DFT results

CoV$_2$RuO$_6$ (R3), (0001)-plane biaxial strain: +2% by rSCAN (remark: doubtful: the run may have ended in a false, metastable or unconverged electronic or spin state) -> total magnetic moment per atom 0.43 μB/atom
PdFe (Pm$\bar{3}$m) by MS2 (remark: not the ground state) -> DOS within ~0.2 eV of E$_F$ 1.003 states/eV per atom, average Fermi velocity 3.393 10⁵ m/s, spin polarization P close to the Fermi level -73.46 %, largest local spin magnetic moment μ$_{spin}$ 3.122 μB; vs measured: PdFe (CuAuI type, P4/mmm): ordered moment = 2.85 μB (for Fe)
ZnGeN$_2$ (zinc germanium nitride) (P$\bar{6}$m2), at 0.5 GPa by PBE+D3(BJ) -> atomic volume 12.6 Å³ per atom; vs measured: ZnGeN2 (Pna21) at ambient pressure: volume = 11.40 Å³/atom (diffraction)
KBiSn2O6 (Amm2) by HSE06@PBE -> calculated min. direct gap 3.918 eV
TiVN2 (Pmm2), +2% biaxial strain in the (010) plane, other dimensions held by LAK -> DOS within ~0.2 eV of E$_F$ 0.806 states/eV per atom, average Fermi velocity 1.973 10⁵ m/s, total energy per atom referenced to zero strain 17.22 meV per atom, average in-plane stress (tensile positive) 14.42 GPa
PtPdSi$_2$ (P2$_1$/m) by SCAN (remark: doubtful: it includes the strain energy of another functional's geometry) -> enthalpy of formation -0.71 eV per atom
MoVS4, sheet, +1.6% uniaxial strain in its plane, at right angles to a shortest lattice vector by revPBE -> E$_{vac}$ − E$_F$ 5.85 eV
ZrNb$_7$ (P2/m) by DFT-PBEsol -> DOS within ~0.2 eV of E$_F$ 1.559 states/eV per atom
CsRbLi$_4$Br$_6$ (C2/m) by DFT-PBEsol -> atomic volume 27.8 Å³ per atom
hexagonal GST-147, (0001)-plane biaxial strain: +1% by HSE06@PBE (remark: doubtful: the step to a band edge, which was taken from another method's bands, may not hold here) -> calculated min. direct gap 0.231 eV
Sn$_2$GeSe$_6$ (P$\bar{3}$1m), (0001)-plane biaxial strain: +1.2% by MACE-MPA-0+D3(BJ) (machine-learned potential) (remark: without LO-TO splitting) -> ω$_{max}$(Γ) 205 cm⁻¹
SnScSbTe$_4$, sheet by DFT (LDA) (remark: doubtful) -> ionization potential 4.51 eV
Ga$_3$AlAs$_4$ (Pm) by HSE06@PBE -> calculated min. direct gap 1.438 eV; vs measured: Ga0.75Al0.25As (alloy, F-43m): band gap = 1.81 eV (film, 300 K, direct, reflectivity)
NaLaTi2O6 (I-42m), +2.4% biaxial strain in the (001) plane, other dimensions held by MS2 -> total energy per atom referenced to zero strain 16.16 meV per atom, average in-plane stress (tensile positive) 9.021 GPa
cubic perovskite cesium calcium bromide (Pm$\bar{3}$m) by HSE06@PBE -> calculated E$_g$ 5.57 eV
CdZn$_5$S$_3$Se$_3$ (Cm), (100)-plane biaxial strain: +3% by DFT (LDA) -> atomic volume 21.8 Å³ per atom